Calculated properties

Formula & Symmetry & Functional & Result & measured \\
\hline
LaPd7As2 & I4/mmm & r2SCAN & mean imaginary part of the interband dielectric function from 800 to 2500 nm 23 & - \\
CuNi2AsO6 & R3, #146 & r²SCAN+U & elastic constant C11 344 GPa; elastic constant C12 151 GPa; elastic constant C13 124 GPa; elastic constant C33 296 GPa; elastic constant C44 83.3 GPa; elastic constant C14 12.5 GPa & - \\
Ba2OsO6 & Fm-3m, #225 & r2SCAN & B0 64 GPa & - \\
Li2PbThBr8 & P-1 & r²SCAN+rVV10 & average electron effective mass 2.40 m_e & - \\
Zn2P2S6 & C2/m & HSE06 & calculated bandgap energy 3.18 eV & band gap = 3.3 eV (optical absorption) \\
YSc2AgO & P4/mmm, #123 & r2SCAN & interband part of Im ε(ω) at a photon energy of 0.5 eV 36; interband part of Im ε(ω) at a photon energy of 0.75 eV 28; interband part of Im ε(ω) at a photon energy of 1 eV 22; interband part of Im ε(ω) at a photon energy of 1.25 eV 19; interband part of Im ε(ω) at a photon energy of 1.5 eV 18; interband part of Im ε(ω) at a photon energy of 2 eV 15 & - \\
SrNi2Rh & R3m, #160 & r2SCAN & interband part of Im ε(ω) at a photon energy of 0.5 eV 44; interband part of Im ε(ω) at a photon energy of 0.75 eV 30; interband part of Im ε(ω) at a photon energy of 1 eV 31; interband part of Im ε(ω) at a photon energy of 1.25 eV 33; interband part of Im ε(ω) at a photon energy of 1.5 eV 24; interband part of Im ε(ω) at a photon energy of 2 eV 14 & - \\
RhZn2Al & I-4m2 & r2SCAN & interband part of Im ε(ω) at a photon energy of 3 eV 16; interband part of Im ε(ω) at a photon energy of 5 eV 12 & - \\
Ag2TeO4 & C2/m, #12 & r2SCAN & Ag 4d partial density of states at the Fermi level per eV per Ag atom 0.093; Te 5s partial density of states at the Fermi level per eV per Te atom 0.003; Te 5p partial density of states at the Fermi level per eV per Te atom 0.001; O 2p partial density of states at the Fermi level per eV per O atom 0.040 & - \\
Sr2CaRhO6 & P2_1/c, #14 & r2SCAN & linear pressure coefficient of Eg 4.5 meV/GPa; calculated ∂Eg/∂(ln V) -0.55 eV; logarithmic derivative of the magnetic moment with respect to volume 0.14; bulk modulus −V(∂P/∂V) 122 GPa & - \\
SrLa3NiCoO8 & Pm & r²SCAN+U & convex hull distance ΔE_hull 0.0 meV per atom; mass per unit volume 6.69 g cm⁻³ & - \\
Ba2CoUO6 & Fm-3m, #225 & r²SCAN+U & B0 122 GPa & - \\